Calculated properties

Calculations on ThMo<sub>6</sub>Se<sub>8</sub> (R-3) with HSE yield a computed least direct gap of 1.38 eV and a computed band gap with spin-orbit coupling of 1.21 eV.
With HSE, we obtain for CsAg<sub>2</sub>CdAlS<sub>4</sub> (P2/c) a computed least direct gap of 3.32 eV.
Calculations on BiCuI4 (P4122) with HSE yield a computed least direct gap of 2.30 eV and a computed band gap with spin-orbit coupling of 1.65 eV.
With HSE06+D3, we obtain for ScGaTeS<sub>2</sub> (P-3m1) a computed least direct gap of 2.29 eV, a computed band gap with spin-orbit coupling of 1.54 eV, a density of 4.23 g/cm³ and an energy above competing phases of 78 meV/atom.
Calculations on La<sub>4</sub>Mn<sub>3</sub>O<sub>12</sub> (Cmce) with HSE yield a computed least direct gap of 1.63 eV.
Calculations on ScZr4Ir2Cu3Sn5 (C2) with HSE yield a computed least direct gap of 0.65 eV and a computed band gap with spin-orbit coupling of 0.28 eV.
Calculations on AlTiPN<sub>4</sub> (R3) with HSE yield a computed least direct gap of 3.31 eV, a density of 3.31 g/cm³ and an energy above competing phases of 40 meV/atom.
With HSE, we obtain for Li<sub>16</sub>Zn<sub>8</sub>Al<sub>16</sub>Se<sub>39</sub> (P1) a computed least direct gap of 3.17 eV and a computed band gap with spin-orbit coupling of 3.13 eV.
With HSE, we obtain for BiAl2Te4 (P-4n2) a computed least direct gap of 1.38 eV and a computed band gap with spin-orbit coupling of 0.90 eV.
Calculations on Sr<sub>3</sub>Lu<sub>2</sub>Si<sub>3</sub>O<sub>12</sub> (Ia-3d) with HSE yield a computed least direct gap of 5.20 eV, a density of 5.67 g/cm³ and an energy above competing phases of 13 meV/atom.
With HSE, we obtain for Bi2Hg3OF10 (P1) a computed least direct gap of 4.31 eV.
Calculations on EuF<sub>2</sub> (Pnma) with HSE yield a computed least direct gap of 3.16 eV.
Calculations on Sr<sub>5</sub>Nb<sub>2</sub>O<sub>10</sub> (Pc) with HSE yield a computed least direct gap of 4.13 eV.
With HSE, we obtain for VS (P2/c) a computed least direct gap of 2.52 eV.
Calculations on Mg<sub>2</sub>ZnBeTe<sub>4</sub> (I-4) with HSE yield a computed least direct gap of 3.06 eV.
Calculations on Ti<sub>3</sub>Sn<sub>9</sub>O<sub>16</sub> (C222) with HSE yield a computed least direct gap of 2.10 eV.
With HSE, we obtain for RaSiO<sub>3</sub> (C2/c) a computed least direct gap of 5.75 eV and a computed band gap with spin-orbit coupling of 5.72 eV.
Calculations on GaAlS<sub>3</sub> (R3m) with HSE yield a computed least direct gap of 3.32 eV.
Calculations on Ba6Ca4V6O25 (P-3) with HSE yield a computed least direct gap of 4.05 eV.
Calculations on Fe<sub>2</sub>VAl (P-3m1) with HSE yield a computed least direct gap of 0.97 eV.
With HSE, we obtain for BaNb2O6 (P-3c1) a computed least direct gap of 5.70 eV, a computed band gap with spin-orbit coupling of 5.38 eV, a density of 4.96 g/cm³ and an energy above competing phases of -67 meV/atom. As measured, BaNb2O6 (phase not stated) has a density of 5.44 g/cm³. As measured, BaNb2O6 (C2221) has a band gap of 3.77 eV (powder, diffuse reflectance).
Calculations on AgCuAl<sub>2</sub>O<sub>4</sub> (P-6m2) with HSE yield a computed least direct gap of 3.45 eV, a computed band gap with spin-orbit coupling of 2.44 eV, a density of 5.72 g/cm³ and an energy above competing phases of 39 meV/atom.
Calculations on Ag<sub>2</sub>CdSnTe<sub>2</sub>Se<sub>2</sub> (Fmm2) with r2SCANh yield a computed least direct gap of 0.48 eV, a density of 5.80 g/cm³ and an energy above competing phases of 15 meV/atom.
With HSE, we obtain for Gd3ErTi4O14 (R-3m) (remark: 4f levels left out) a computed least direct gap of 4.48 eV.
With HSE, we obtain for Bi<sub>2</sub>Mo<sub>3</sub>O<sub>12</sub> (Pba2) a computed least direct gap of 4.59 eV and a computed band gap with spin-orbit coupling of 3.98 eV. In the lab, Bi2Mo3O12 (P21/c) shows a band gap of 2.88 eV.
With HSE, we obtain for Mn<sub>5</sub>Sc<sub>2</sub>O<sub>8</sub> (Cmmm) a computed least direct gap of 4.00 eV, a density of 4.72 g/cm³ and an energy above competing phases of 81 meV/atom.
With HSE, we obtain for CeTbSe<sub>3</sub> (R3c) (remark: 4f levels left out) a computed least direct gap of 3.18 eV and a computed band gap with spin-orbit coupling of 2.86 eV.
With HSE, we obtain for CsRbPdTeO<sub>5</sub> (Pmmn) a computed least direct gap of 3.49 eV.
With HSE, we obtain for Rb<sub>2</sub>CaHfO<sub>4</sub> (Pbcm) a computed least direct gap of 5.55 eV.
With HSE, we obtain for Si2Se3S (C2) a computed least direct gap of 3.48 eV.
With HSE, we obtain for CaLa<sub>2</sub>ZrO<sub>6</sub> (P2<sub>1</sub>) a computed least direct gap of 6.04 eV.
Calculations on orthorhombic CsPbCl<sub>3</sub> (Pnma) with HSE yield a computed least direct gap of 3.13 eV and a computed band gap with spin-orbit coupling of 1.96 eV.